Q: What does HSE06 give for Mg$_4$IrPtAl$_2$ in P$\bar{6}$m2, hexagonal (+2% biaxial strain parallel to (0001))?
A: The theoretical band gap is 0.00 eV.

Q: What does GGA-PBEsol give for Cd$_2$PbS$_3$ in I4/mmm, tetragonal?
A: The theoretical band gap is 0.00 eV.

Task: estimate the HSE06 result for Sc$_5$Pt$_4$Si in P4/mmm, tetragonal.
Answer: theoretical band gap 0.00 eV

Q: What does HSE06 give for PdPtSi2 in Pmc21?
A: The theoretical band gap is 0.00 eV.

Q: What does HSE06 give for Ag$_2$MgCl$_2$Br$_2$ in Cmmm, orthorhombic?
A: The theoretical band gap is 2.62 eV.

Q: What does r²SCAN give for AuSn$_2$Bi in P2$_1$/m, monoclinic?
A: The theoretical band gap is 0.00 eV.

Q: What does rSCAN give for ordered Zr$_{0.5}$Ti$_{0.5}$O$_2$ in Pmmm, orthorhombic (+1.2% uniaxial strain parallel to [010])?
A: The theoretical band gap is 2.20 eV.
As measured, unstrained Zr0.5Ti0.5O2 (alloy, Pbcn) has a band gap of 3.65 eV (diffuse reflectance at room temperature).

Task: estimate the WC result for In$_2$Al$_4$P$_3$Sb$_3$ in P3m1, trigonal.
Answer: theoretical band gap 0.00 eV

Task: estimate the HSE06 result for Ti5C2N3 in Immm (-3% biaxial strain in the (001) plane).
Answer: theoretical band gap 0.00 eV

Q: What does PBEsol0 give for MgBeGe$_2$P$_4$ in I$\bar{4}$, tetragonal (in the MgBeSi$_2$P$_4$ lattice)?
A: The theoretical band gap is 2.36 eV.

Q: What does HSE06 give for RbCrVCl$_6$ in P$\bar{3}$1c, trigonal (+1.5% (0001) biaxial strain, out-of-plane dimension fixed)?
A: The theoretical band gap is 2.06 eV.

Q: What does LDA give for HfPd$_6$Ge$_6$ in P6/mmm, hexagonal?
A: The theoretical band gap is 0.00 eV.

Q: What does GGA-PBEsol give for Cu$_4$AsN$_7$ in R3, rhombohedral?
A: The theoretical band gap is 0.00 eV.

Q: What does r²SCAN+rVV10 give for Mo3WSe8 in R3m?
A: The theoretical band gap is 1.08 eV.

Q: What does HSE06@PBE give for RbTe in Pbam, orthorhombic?
A: The theoretical band gap is 1.62 eV.

Task: estimate the r²SCAN result for β-manganese dioxide.
Answer: theoretical band gap 0.38 eV
Experiment gives it a band gap of 0.26 eV (powder).

Q: What does PBEsol+DMFT give for Cd$_2$CoHgTe$_4$ in Pmm2, orthorhombic?
A: The theoretical band gap is 0.73 eV.

Q: What does r²SCAN give for BaCo$_2$Cl$_6$ in P$\bar{3}$1m, trigonal?
A: The theoretical band gap is 0.00 eV.

Task: estimate the HSE06 result for ordered Cs$_{0.5}$Na$_{2.5}$As in Immm, orthorhombic.
Answer: theoretical band gap 0.49 eV

Task: estimate the HSE06+D3(BJ) result for YInCl$_6$ in C2/c, monoclinic.
Answer: theoretical band gap 5.01 eV

Task: estimate the LDA result for ordered Mg$_{1.75}$Cd$_{0.25}$Si in P$\bar{4}$3m, cubic ([110]–[001] shear strain: +1.5%).
Answer: theoretical band gap 0.00 eV

Q: What does B1WC give for HgMg4SeTe4 in Cm (at 4.5 GPa)?
A: The theoretical band gap is 2.37 eV.

Q: What does r²SCAN give for TaCo$_5$Al$_4$ in P4/mmm, tetragonal?
A: The theoretical band gap is 0.00 eV.

Task: estimate the HISS result for C8H8N2O2 in C2/c.
Answer: theoretical band gap 3.90 eV

Q: What does r²SCAN give for ScInSe$_2$ in R$\bar{3}$m, rhombohedral (in the DyInSe$_2$ lattice)?
A: The theoretical band gap is 0.52 eV.

Task: estimate the HSE06 result for FeCo$_3$Pd in P$\bar{1}$, triclinic (P$\bar{1}$ ordering, 75% unlike pairs).
Answer: theoretical band gap 0.00 eV

Task: estimate the r²SCAN-L result for Cu$_2$Ni$_3$Sn$_2$ in Cm, monoclinic.
Answer: theoretical band gap 0.00 eV

Task: estimate the r²SCAN+D3(BJ) result for TaMo3Se8 in P-6m2 (-0.8% biaxial strain in the (0001) plane).
Answer: theoretical band gap 0.00 eV

Q: What does DD-r²SCANH give for K$_2$InBiCl$_6$ in R3, rhombohedral?
A: The theoretical band gap is 4.33 eV.

Task: estimate the LDA result for CaTiIrAl in P4/nmm, tetragonal (-1% biaxial strain parallel to (110)).
Answer: theoretical band gap 0.00 eV

Q: What does r²SCAN give for Mo$_4$CrMn$_3$ in P4/mmm, tetragonal (+3% (001) biaxial strain, out-of-plane dimension fixed) (remark: doubtful)?
A: The theoretical band gap is 0.00 eV.

Task: estimate the GGA-PBEsol result for Na2UF8 in No. 139 ((001) biaxial strain, ε = +1.2%).
Answer: theoretical band gap 2.79 eV